ordered Zn0.5Hg0.5Br2, 2D slab, +1.2% in-plane biaxial strain | GGA-PBEsol | ionization potential: 6.82 eV
CrPdOSe (Pm), -0.8% uniaxial deformation along [001] | LDA | DOS within ~0.4 eV of E_F: 0.647 states/eV per atom | largest single-site spin moment (m_max): 1.722 Bohr magnetons | ΔE vs. the undeformed cell: 0.626 meV/atom | σ (uniaxial, tension positive): -1.757 GPa
Cu3CdGe4O8 (Pm) | GGA-PBE | volume per atom: 17.2 Å^3/atom
TaWCN (Pmm2) | GGA-PBE | volume per atom: 10.8 Å^3/atom
Zn2SnGeO6 (R3), pressure: 4 GPa | PBE+D3(BJ) | calculated E_gap: 2.00 eV
γ-gallium selenide (R3m), biaxial ε_∥ = +2%, (0001) plane | HSEsol | calculated E_gap: 1.01 eV; vs lab value: unstrained GaSe (R3m): band gap = 2.0 eV
pyrite-type CdSe2 (Pa-3) | GGA-PBE | calculated E_gap: 0.57 eV
ordered GeS0.5Se0.5, 2D slab, -1.2% in-plane biaxial strain | revTPSS | ionization potential: 4.61 eV
BaSrNb2O6 (Fm-3m) | SevenNet-l3i5 (machine-learned potential) (remark: without LO-TO splitting) | highest phonon wavenumber at q = 0 (without LO–TO splitting): 648 cm^-1
ordered Ge0.5Si0.5C (P-4m2) | PBE+D3 | effective mass of electrons: 0.29 m₀
ordered In0.5Ga0.5Se, 2D slab, +1.5% in-plane biaxial strain | r²SCAN (remark: doubtful) | ionization potential: 6.00 eV
TiNbMo4 (P2/m) | r²SCAN | DOS within ~0.2 eV of E_F: 0.753 states/eV per atom
MoReS2Se2, 2D slab, uniaxial strain of +1.5% in the sheet plane, transverse to the shortest primitive vector | PBE+SOC | DOS within ~0.2 eV of E_F: 0.466 states/eV per atom
InPbS (R-3m) | MACE-MPA-0 (machine-learned potential) (remark: doubtful: it includes the strain energy of another functional's geometry) | formation energy from the elements: -0.22 eV per atom
HfVN2 (P-6m2), (0001) plane strained biaxially by +2.4%, remaining dimensions unchanged | PW91 | DOS within ~0.2 eV of E_F: 0.544 states/eV per atom | mean magnitude of the group velocity on the Fermi surface: 3.017 10⁵ m/s
NaCl (sodium chloride) (P6_3/mmc), initial structure: wurtzite | GGA-PBE | energy relative to the rock-salt phase: 31.27 meV/atom
NbWS4 (Cm) | GFN1-xTB (tight binding) | DOS within ~0.2 eV of E_F: 0.721 states/eV per atom
Hf4Fe6CoGe6 (Im-3m) | GGA-PBE | volume per atom: 14.3 Å^3/atom
Hf2Ta5N7 (C2/m) | GGA-PBE | mass density: 14.61 g/cm3 | average nearest-neighbor distance ⟨d_NN⟩: 2.201 Å | a: 10.43 Å | cell parameter along the b axis: 3.124 Å | c-axis length: 9.524 Å | interaxial angle β in the conventional cell: 95.17 degrees
HfTiZr2O8 (I-42m) | GGA-PBEsol (remark: without LO-TO splitting) | highest phonon wavenumber at q = 0 (without LO–TO splitting): 733 cm^-1
B2 ZrRu | MS2 | calculated E_gap: 0.00 eV
Hf2ZrS6, 2D slab, -1% in-plane biaxial strain | GGA-PBE | hole eff. mass (directional harmonic avg.): 0.244 m₀
HfTi3Si3Ge (Pm), biaxial ε_∥ = +2.4%, (010) plane | PET-OMAD-S (machine-learned potential) | volume per atom: 15.8 Å^3/atom
Pb3Se2Te (C2/m), C2/m ordering | GGA-PBEsol | formation energy from the elements: -0.47 eV per atom